Crystal & Symmetry & System & Method & Remark & Result & expt. \\
\hline
barium lead hafnium oxide BaPbHf₂O₆ & P4/mmm, no. 123 & - & SevenNet-l3i5 (machine-learned potential) & - & heat of formation -2.96 eV atom⁻¹ & - \\
In₃AsSb₂ & I4/mmm, no. 139 & -4.5% equibiaxial strain in (001) & SevenNet-0 (machine-learned potential) & - & volume per atom 27.3 A^3/atom & - \\
BiSb₃Si₄O₁₄ & R3̄m, no. 166 & - & PW91 & - & direction-averaged hole mass mh (harmonic mean) 2.174 m_0 & - \\
tin platinum selenide SnPt₂Se₆ & - & two-dimensional structure, biaxially strained in plane by +1% & DFT (PBE) & - & strain energy 2.214 meV/atom; average in-plane stress σ2D (+ tensile, − compressive) 0.833 N/m & - \\
VWS₃Te & P3m1, no. 156 & - & HSEsol & - & magnetic moment per atom 0.17 μ_B/atom & - \\
beta-gallium monoselenide & - & -1% equibiaxial strain in (0001) & SevenNet-l3i5+D3(BJ) (machine-learned potential) & - & volume per atom 24.2 A^3/atom & unstrained GaSe (P63/mmc): volume = 24.13 Å³/atom (diffraction) \\
C14 Os₂Sc & - & - & r2SCAN meta-GGA & - & density of states within about 0.4 eV of the Fermi energy 0.842 states/eV per atom & - \\
B₂NAs & R3m, no. 160 & in the B₂NP lattice & AM05 & - & calculated band gap Eg 0.00 eV & - \\
WMoS4 & - & sheet, -0.75% biaxial strain in its plane & HSEsol & - & calculated minimum direct band gap 2.472 eV & - \\
cubic perovskite MoBaO₃ & - & - & r2SCAN meta-GGA & - & volume per atom 13.2 A^3/atom & - \\
Co₄Mn₂GeSb & R3̄m, no. 166 & - & DFT-LDA & - & cell length a 4.049 Å; c 19.92 Å; theoretical density 9.512 g/cm³; mean NN distance 2.407 Å; minimum first-shell distance around Ge 2.402 Å; first-shell Ge bond distance (max.) 2.462 Å & - \\
lead titanium ruthenium oxide Pb₂TiRuO₆ & Fm3̄m, no. 225 & - & SevenNet-0 (machine-learned potential) & - & arithmetic mean of the Voigt and Reuss shear moduli 39.83 GPa; VRH Young's modulus 110.9 GPa; c11 259.2 GPa; c12 128.6 GPa; c44 28.27 GPa; ν (Hill average) 0.393 & - \\
Ca₂SSe & P6̄m2, no. 187 & - & HSE06 hybrid DFT & - & calculated minimum direct band gap 3.776 eV & - \\
SnMgSiO₅ & Amm2, no. 38 & - & HSE06 hybrid DFT & - & calculated band gap Eg 4.15 eV & - \\
SiP & - & sheet, +2% biaxial strain in its plane & HSE06@PBE & - & electron affinity (EA) 3.78 eV & - \\
magnesium zinc oxide Mg₃ZnO₄ & Pm3̄m, no. 221 & - & PBE+D4 & - & volume per atom 9.8 A^3/atom & - \\
Zn5S3SeTe & R3m & - & PET-OMat-S (machine-learned potential) & - & volume per atom 22.6 A^3/atom & - \\
Hg₃SeTe₂ & C222, no. 21 & - & r2SCAN meta-GGA & - & volume per atom 30.0 A^3/atom & - \\
strontium aluminum zirconium oxide SrAl₂ZrO₆ & P4/mmm, no. 123 & P = 8 GPa & DFT (PBE) & - & electron effective mass 0.60 m_0 & - \\
lead tin titanium oxide Pb₂SnTiO₆ & P4/mmm, no. 123 & - & DFT (PBE) & - & theoretical density 8.496 g/cm³; mean NN distance 2.156 Å; cell length a 4.054 Å; c 8.052 Å; average distance from the Pb site to its 12 nearest neighbors 2.860 Å & - \\
tetragonal hafnium dioxide & - & -1.2% equibiaxial strain in (001) & DFT-LDA & - & volume per atom 10.4 A^3/atom & unstrained HfO2 (P21/c): volume = 11.53 Å³/atom (diffraction) \\
CdPbSeTe & R3m, no. 160 & +0.8% strain applied along the [0001] axis & PET-OMat-S (machine-learned potential) & without LO-TO splitting & maximum zone-center phonon frequency (no LO-TO splitting) 125 1/cm & - \\
SnGeSbGaSe₅ & P3m1, no. 156 & - & revPBE & doubtful: the gap is so narrow that the bands may be crossed or inverted & calculated band gap Eg 0.11 eV & - \\
ZnCNi3 & Pm-3m & - & DFT (PBE) & - & density of states within about 0.2 eV of the Fermi energy 0.840 states/eV per atom; direction-averaged Drude plasma frequency 3.503 eV; orientationally averaged ρλ figure of merit 11.04 10⁻¹⁶ Ω m² & - \\